Simulation summary

compound  symmetry  observed  method  result
Cr2MnSnN  No. 123  -  DFT-r2SCAN  volume 13.9 Å³ per atom
Zr3Mn  No. 123  -  DFT-r2SCAN  electrons per atom (filled shells, Zr 4d) 3.2; band centre from the Fermi level (filled shells, Zr 4d) -1.43 eV; electrons per atom (filled shells, Mn 3d) 5.5; band centre from the Fermi level (filled shells, Mn 3d) -2.78 eV
C18H16CoN6O2S2  No. 2  -  r2SCAN+rVV10  energy of formation -0.10 eV per atom
Mg3Mo2O8(OH)2  P21/c  -  DFT-r2SCAN  hole mass (along b) 4.7 m_e; hole mass (at 10° from the normal to the bc plane) 5.8 m_e; hole mass (at 10° from c) 21 m_e
Ag3AsSe3  No. 15  Ag3AsSe3 (R3c): volume 23.06 Å³/atom (diffraction)  DFT-r2SCAN  volume 24.2 Å³ per atom
Sr2CoHfO6  No. 123  -  DFT-r2SCAN  mean spins with what they induce (Co) 2.58 μB
BaCoSi2  No. 59  -  DFT-r2SCAN  shear modulus 33.1 GPa; Young's modulus 86.8 GPa; Poisson ratio 0.31; density 5.18 g/cm³; hydrostatic bulk modulus 74.7 GPa; universal anisotropy index 7.7
CaIn3  No. 194  -  DFT-r2SCAN  elastic constant (C11) 44.3 GPa; elastic constant (C12) 44.5 GPa; elastic constant (C13) 30.6 GPa; elastic constant (C33) 80.6 GPa; elastic constant (C44) 20.8 GPa
BaSr5Po6  C2/m  -  r2SCAN+rVV10  calculated band gap 1.87 eV
FrIrF6  No. 12  -  DFT-r2SCAN  net moment 0.00 μB per atom
MgCdInCl5  No. 15  -  r2SCAN+rVV10  volume 26.5 Å³ per atom
SrMnF5  No. 15  -  r2SCAN+U  calculated least direct gap 2.32 eV